Calculated properties

Formula & Space group & Method & Volume [A^3/atom] & measured \\
\hline
ZrCo2 & R-3m, rhombohedral & DFT (r2SCAN) & 14.0 & ZrCo2 (Fd-3m): volume = 13.89 Å³/atom (diffraction) \\